DFT results

| compound | space group | system | theory | result | observed |
|---|---|---|---|---|---|
| HfMnRhNi | F4̄3m | - | r²SCAN | density 10.92 g/cm³; mean distance to the nearest neighbour 2.692 Å; lattice constant a 6.216 Å; mean distance from the Ni site to its 8 nearest neighbours 2.692 Å | - |
| Zr4C2PO | R-3m | - | r²SCAN | density 6.387 g/cm³; mean distance to the nearest neighbour 2.368 Å; lattice constant a 3.384 Å; lattice constant c 34.27 Å; mean distance from the P site to its 6 nearest neighbours 2.631 Å | - |
| MgZnHg₂SeTe₃ | Aem2 | - | HSE06 | density 6.291 g/cm³; mean distance to the nearest neighbour 2.646 Å; lattice constant a 8.913 Å; lattice constant b 8.955 Å; lattice constant c 12.60 Å | - |
| Ni₂Al₃ | I4/mmm | - | r²SCAN | density 5.283 g/cm³; mean distance to the nearest neighbour 2.455 Å; lattice constant a 2.956 Å; lattice constant c 14.27 Å; mean distance from the Ni site to its 14 nearest neighbours 2.688 Å | Ni2Al3 (P-3m1): density 4.9 g/cm³ |
| K₂ZnS₂ | Ibam | - | r²SCAN | density 2.637 g/cm³; mean distance to the nearest neighbour 2.703 Å; lattice constant a 6.699 Å; lattice constant b 12.66 Å; lattice constant c 6.171 Å; mean distance from the K site to its 10 nearest neighbours 3.401 Å | a = 6.739 Å (300 K, powder XRD, on the paper's own axes) |
| In₄GaAs₅ | I4̄ | - | r²SCAN | density 5.509 g/cm³; mean distance to the nearest neighbour 2.552 Å; lattice constant a 9.511 Å; lattice constant c 6.021 Å; mean distance from the As site to its 4 nearest neighbours 2.608 Å | - |
| C₆H₄IN₃ | Fdd2 | - | rVV10 | density 2.245 g/cm³; mean distance to the nearest neighbour 1.266 Å; lattice constant a 14.63 Å; lattice constant b 23.75 Å; lattice constant c 8.342 Å; mean distance from the I site to its first shell of neighbours 2.250 Å | - |
| Mg2CdHg2Te5 | C2221 | - | HSE06 | density 5.745 g/cm³; mean distance to the nearest neighbour 2.815 Å; lattice constant a 6.538 Å; lattice constant b 32.45 Å; lattice constant c 6.540 Å | - |
| LiGa₃As₂Se₂ | P4̄m2 | - | r²SCAN | density 4.730 g/cm³; mean distance to the nearest neighbour 2.453 Å; lattice constant a 3.980 Å; lattice constant c 11.61 Å; mean distance from the Li site to its 4 nearest neighbours 2.521 Å | - |
| LuNi₂TaO₆ | R3 | - | HSE06 | density 8.359 g/cm³; mean distance to the nearest neighbour 2.006 Å; lattice constant a 5.233 Å; lattice constant c 14.31 Å; mean distance from the Lu site to its 6 nearest neighbours 2.227 Å | - |
| Ta3PdNi2 | P4/mmm | - | r²SCAN | density 14.42 g/cm³; mean distance to the nearest neighbour 2.693 Å; lattice constant a 2.764 Å; lattice constant c 11.56 Å; mean distance from the Ni site to its 12 nearest neighbours 2.713 Å | - |
| V₃MnGa₂C₂ | P3̄m1 | P3̄m1 ordering, 0% unlike pairs | r²SCAN | density 6.595 g/cm³; mean distance to the nearest neighbour 2.174 Å; lattice constant a 2.913 Å; lattice constant c 25.44 Å | - |
| Ti₄CoCu₃ | Pmm2 | - | r²SCAN | density 6.480 g/cm³; mean distance to the nearest neighbour 2.519 Å; lattice constant a 2.840 Å; lattice constant b 4.121 Å; lattice constant c 9.659 Å; mean distance from the Ti site to its 7 nearest neighbours 2.610 Å | - |
| Ta₄W₃Ru | Fmmm | - | r²SCAN | density 17.23 g/cm³; mean distance to the nearest neighbour 2.777 Å; lattice constant a 6.425 Å; lattice constant b 9.087 Å; lattice constant c 18.17 Å | - |
| calcium nitride | P6₃/mmc | - | PBEsol | density 2.638 g/cm³; mean distance to the nearest neighbour 2.362 Å; lattice constant a 3.957 Å; lattice constant c 13.77 Å; mean distance from the Ca site to its first shell of neighbours 2.431 Å | Ca3N2 (γ, orthorhombic): density 2.73 g/cm³ (theoretical (X-ray) density) |
| Sc2Fe2Al | Immm | - | r²SCAN | density 4.477 g/cm³; mean distance to the nearest neighbour 2.548 Å; lattice constant a 4.108 Å; lattice constant b 5.144 Å; lattice constant c 8.025 Å; mean distance from the Fe site to its 10 nearest neighbours 2.712 Å | - |
| Y₂Pt₄PbGa | P3̄1m | - | r²SCAN | density 12.90 g/cm³; mean distance to the nearest neighbour 2.715 Å; lattice constant a 7.812 Å; lattice constant c 9.027 Å | - |
| RhAgIr₆ | P4/mmm | - | r²SCAN | density 19.60 g/cm³; mean distance to the nearest neighbour 2.700 Å; lattice constant a 3.869 Å; lattice constant c 7.722 Å; mean distance from the Rh site to its 12 nearest neighbours 2.704 Å | - |
| LaHgSbS | R3̄m | - | r²SCAN | density 7.018 g/cm³; mean distance to the nearest neighbour 2.845 Å; lattice constant a 4.750 Å; lattice constant c 35.84 Å; mean distance from the Hg site to its 4 nearest neighbours 2.926 Å | - |
| MgCdSe₂ | P3̄m1 | - | r²SCAN | density 5.573 g/cm³; mean distance to the nearest neighbour 2.790 Å; lattice constant a 3.930 Å; lattice constant c 19.70 Å; mean distance from the Se site to its 6 nearest neighbours 2.801 Å | - |
| BaLaFeTaO₆ | I4̄ | - | r²SCAN | density 7.655 g/cm³; mean distance to the nearest neighbour 2.129 Å; lattice constant a 5.655 Å; lattice constant c 8.262 Å; mean distance from the Ta site to its 6 nearest neighbours 1.996 Å | - |
| TiMn₂B₄ | Immm | - | r²SCAN | density 5.593 g/cm³; mean distance to the nearest neighbour 1.966 Å; lattice constant a 2.981 Å; lattice constant b 3.114 Å; lattice constant c 12.86 Å; mean distance from the Mn site to its 7 nearest neighbours 2.210 Å | - |
| Ag₈Sn | I4/mmm | - | r²SCAN | density 10.08 g/cm³; mean distance to the nearest neighbour 2.895 Å; lattice constant a 8.809 Å; lattice constant c 4.166 Å; mean distance from the Sn site to its 12 nearest neighbours 2.966 Å | - |
| Zn₃BeN₂O | P4/mmm | - | r²SCAN | density 5.843 g/cm³; mean distance to the nearest neighbour 1.838 Å; lattice constant a 3.074 Å; lattice constant c 7.494 Å; mean distance from the Zn site to its first shell of neighbours 2.164 Å | - |
| BaTaAs₂ | P6₃/mmc | - | r²SCAN | density 7.977 g/cm³; mean distance to the nearest neighbour 2.801 Å; lattice constant a 3.899 Å; lattice constant c 14.81 Å; mean distance from the Ta site to its 6 nearest neighbours 2.670 Å | - |
| CoNi₃Al₄ | P4/mmm | - | r²SCAN | density 6.079 g/cm³; mean distance to the nearest neighbour 2.473 Å; lattice constant a 5.700 Å; lattice constant c 2.884 Å; mean distance from the Co site to its 8 nearest neighbours 2.468 Å | - |
| ZnY₂GeN₄ | I4̄2m | - | PBEsol | density 5.315 g/cm³; mean distance to the nearest neighbour 2.010 Å; lattice constant a 4.945 Å; lattice constant c 9.501 Å; mean distance from the Y site to its 4 nearest neighbours 2.214 Å | - |
| La₆BiSbSe₆ | Cm | - | r²SCAN | density 5.322 g/cm³; mean distance to the nearest neighbour 3.023 Å; lattice constant a 15.72 Å; lattice constant b 4.520 Å; lattice constant c 15.45 Å; β of the conventional cell 111.5 ° | - |
| PtCoNi₄ | Pmmm | - | PBEsol | density 11.99 g/cm³; mean distance to the nearest neighbour 2.427 Å; lattice constant a 2.556 Å; lattice constant b 3.493 Å; lattice constant c 7.579 Å; mean distance from the Pt site to its 12 nearest neighbours 2.569 Å | - |
| InAlB₂P₄ | I4̄2m | - | r²SCAN | density 3.555 g/cm³; mean distance to the nearest neighbour 2.150 Å; lattice constant a 5.000 Å; lattice constant c 10.74 Å; mean distance from the P site to its 2 nearest neighbours 2.070 Å | - |
| TiCo₂Ge | P4₂/mmc | - | r²SCAN | density 7.904 g/cm³; mean distance to the nearest neighbour 2.526 Å; lattice constant a 5.867 Å; lattice constant c 5.820 Å | - |
| Ga₇P₂As₂Sb₃ | R3m | - | r²SCAN | density 5.144 g/cm³; mean distance to the nearest neighbour 2.463 Å; lattice constant a 4.109 Å; lattice constant c 70.54 Å; mean distance from the Ga site to its 4 nearest neighbours 2.520 Å | - |